formula, space group, system, experimental value, method, remark, result
RuNbO4, Cmmm, -, -, DFT-PBE, -, density of states within about 0.2 eV of the Fermi level 0.665 states/eV per atom; spin polarisation near the Fermi level -18.61 %; largest spin moment on one atom 0.226 μB
geikielite (MgTiO3), -, -, "longitudinal speed of sound 8.38 km/s (ilmenite structure, polycrystal), transverse speed of sound 4.49 km/s (ilmenite structure, polycrystal), Debye temperature 687 K (from elastic constants, from the density and sound velocities measured by Liebermann)", DFT-PBE, -, elastic constant C33 255.1 GPa; elastic constant C44 73.06 GPa; Poisson's ratio (Hill average) 0.277; longitudinal speed of sound in a polycrystal 8.473 km/s; transverse speed of sound in a polycrystal 4.704 km/s; elastic Debye temperature 711.9 K
MnPtAlSn, F-43m, -, -, DFT (r2SCAN), -, net magnetic moment 1.01 μB per atom
V3Fe2Si, Fd-3m, -, -, DFT-PBE, -, largest spin moment on one atom 0.130 μB
Li3Te4TaO12, P1, -, -, DFT-PBEsol, -, hole mass (harmonic mean over directions) 2.602 m_e
HfGeZrTiO8, I-4, +1.6% biaxial strain in the (001) plane, -, DFT-PBEsol, -, mean electron effective mass 2.47 electron masses
Ge2SiC, Pmm2, at 9 GPa, -, DFT-PBEsol, -, volume 15.5 Å³ per atom
ZnGa2S4, Fd-3m, -, -, DFT-PBEsol, -, volume 18.3 Å³ per atom
InS, P6_3/mmc, -, -, DFT (LDA), -, hole mass (harmonic mean over directions) 0.216 m_e; shear modulus (Hill average) 18.83 GPa; Young's modulus (Hill average) 48.33 GPa; elastic constant C11 80.46 GPa; elastic constant C12 29.03 GPa
Nb2Ta3, I4/mmm, -, -, DFT (r2SCAN), -, volume 18.0 Å³ per atom
CaFeO2, P4/mmm, on the lattice of CaCuO2, -, DFT-PBE, -, net magnetic moment 0.74 μB per atom
SrCaZr2O6, P4/mmm, -, -, DFT-PBEsol, doubtful, hole mass (harmonic mean over directions) 1.251 m_e
W3MoS2Se6, P3m1, "-3% uniaxial strain along [1-100], other dimensions held", -, GFN1-xTB (tight binding), -, calculated band gap 0.95 eV
La2Ag2Ti3O10, I4/mmm, -, -, PBE+U, -, calculated band gap 1.81 eV
Mg2CdZn5O8, Cm, -0.5% biaxial strain in the (001) plane, -, DFT (r2SCAN), -, "hole mass (harmonic mean over directions) 0.887 m_e; energy relative to the unstrained cell 0.343 meV/atom; mean in-plane stress, positive in tension -0.831 GPa"
Cu2InAlS4, I-4, -, -, SevenNet-l3i5+D3(BJ) (machine-learned potential), -, formation energy -0.71 eV per atom
PtCu3, Pm-3m, -, -, DFT-PBEsol, doubtful, mean Fermi velocity 5.061 10⁵ m/s
Ti2N2O, Cmc2_1, -, -, DFT-PBEsol, -, lattice constant a 10.01 Å; lattice constant b 5.981 Å; lattice constant c 5.423 Å; density 2.859 g/cm³; mean distance to the nearest neighbour 1.841 Å
Ba2ZrTiO6, P4mm, -2.4% biaxial strain in the (001) plane, -, PBEsol+U, doubtful, mean electron effective mass 0.78 electron masses
La2ZnMo3O10, I-4m2, on the lattice of La2ZnTi3O10, -, DFT-PBE, -, mean distance to the nearest neighbour 2.021 Å; mean distance from the Mo site to its first shell of neighbours 1.944 Å
YAl5N6, P-3m1, -, -, DFT-PBEsol, doubtful: the gap is so narrow that the bands may be inverted, mean electron effective mass 0.52 electron masses
NaAgPdH4, P4_2/mmc, -, -, DFT-PBE, -, density 4.870 g/cm³; mean distance to the nearest neighbour 1.869 Å; lattice constant a 5.214 Å; lattice constant c 6.053 Å
Zr2W2C3, R3m, "+1% biaxial strain in the (0001) plane, other dimensions held", -, DFT (r2SCAN), -, "density of states within about 0.2 eV of the Fermi level 0.436 states/eV per atom; energy relative to the unstrained cell 4.676 meV/atom; mean in-plane stress, positive in tension 5.698 GPa"
t-HfO2, -, -, HfO2 (phase not stated): static permittivity 25 (298 K), DFT-PBEsol, doubtful, static dielectric constant 61.4
SnSi3Ge4, Amm2, +2.4% biaxial strain in the (010) plane, -, GFN1-xTB (tight binding), -, calculated band gap 0.00 eV
rutile-type MgH2, -, -, volume 10.27 Å³/atom (diffraction), vdW-DF-C09, -, volume 10.2 Å³ per atom
Co2Al5, P6_3/mmc, -, -, AM05, -, density of states within about 0.4 eV of the Fermi level 0.284 states/eV per atom
CsAu, Pm-3m, -, "volume 38.60 Å³/atom (293 K, diffraction)", PET-OMAD-S (machine-learned potential), -, volume 36.0 Å³ per atom
Sn5Ge, F222, -1% biaxial strain in the (001) plane, -, PET-OMAD-S (machine-learned potential), -, "energy relative to the unstrained cell 1.377 meV/atom; mean in-plane stress, positive in tension -0.836 GPa"
TiSi, Cmmm, +1.5% biaxial strain in the (001) plane, -, LAK, -, volume 15.0 Å³ per atom
Sn3N4, P31c, -, "Sn3N4 (γ, spinel, Fd-3m): shear modulus 64 GPa (nanoindentation)", DFT-PBEsol, -, shear modulus (Hill average) 43.97 GPa; Young's modulus (Hill average) 117.4 GPa; elastic constant C11 179.2 GPa; elastic constant C12 90.78 GPa; elastic constant C13 84.88 GPa
t-Te, -, -, "shear modulus 16 GPa (trigonal), Young's modulus 41.4 GPa, C11 32.57 GPa (single crystal), C12 9 GPa (single crystal, 293 K, ultrasonic), C13 25 GPa (trigonal, single crystal), C33 72.2 GPa (trigonal, adiabatic)", PET-MAD-S 1.6 (machine-learned potential), -, shear modulus (Hill average) 8.05 GPa; Young's modulus (Hill average) 20.96 GPa; elastic constant C11 22.50 GPa; elastic constant C12 8.95 GPa; elastic constant C13 17.64 GPa; elastic constant C33 45.06 GPa